Simulation summary

1. Al2AsSb (space group No. 160): DFT-PBE calculated minimum direct band gap 0.520 eV
2. h-WO3 (space group No. 191), at 10 GPa: DFT-PBE calculated minimum direct band gap 1.462 eV; vs expt.: WO3 (P21/c) at ambient pressure: smallest direct gap 3.5 eV (direct optical gap, photoelectrochemical)
3. ZnS (space group No. 186), started as P63mc: DFT-PBEsol calculated minimum direct band gap 2.095 eV; vs expt.: ZnS (sphalerite, F-43m): band gap 3.6 eV
4. WMo3Te8 (space group No. 44), -1.2% uniaxial strain along [010]: rev-vdW-DF2 calculated minimum direct band gap 0.925 eV
5. LiBiO3 (space group No. 167), at 2 GPa: HSE06+D3(BJ) calculated minimum direct band gap 1.869 eV; vs expt.: LiBiO3 (Pccn) at ambient pressure: optical gap 1.8 eV (diffuse reflectance)
6. In2Ga2P3As (space group No. 160), +3% uniaxial strain along [0001]: DFT-HSE06 calculated minimum direct band gap 0.778 eV
7. CsKHfF6 (space group P3m1), +1.2% biaxial strain in the (0001) plane: HSE06@PBE calculated minimum direct band gap 9.456 eV
8. NaTlSb2Te4 (space group No. 12): PBE0@PBE calculated minimum direct band gap 1.544 eV
9. Ge5Si11 (space group No. 6): DFT-PBE calculated minimum direct band gap 0.589 eV
10. WSSe (space group No. 187), -0.8% biaxial strain in the (0001) plane: r²SCAN+rVV10 calculated minimum direct band gap 1.777 eV; vs expt.: WSSe (alloy, P63/mmc): optical gap 1.77 eV (1 layer, micro-photoluminescence peak)
11. MgI2, 2D sheet: HSE06@PBE calculated minimum direct band gap 5.089 eV
12. ScAlN2 (space group No. 156), -3.6% uniaxial strain along [11-20]: GW (G0W0 from PBEsol) calculated minimum direct band gap 4.467 eV
13. MgCdSSe (space group Pmm2), on the lattice of MgZnSSe: HSE06@PBE calculated minimum direct band gap 2.833 eV
14. Pb3Ti2SiO9 (space group P4/mmm), at 10 GPa: DFT-HSE06 calculated minimum direct band gap 2.143 eV
15. SnGeSi2O8 (space group No. 6), -1% biaxial strain in the (010) plane: GW (G0W0 from PBE) calculated minimum direct band gap 4.224 eV
16. gamma-GaSe (space group R3m), +1.6% biaxial strain in the (0001) plane, other dimensions held: HSE06@PBE (remark: doubtful: the step to a band edge, which was taken from another method's bands, may not hold here) calculated minimum direct band gap 0.969 eV; vs expt.: unstrained GaSe (R3m): band gap 2.0 eV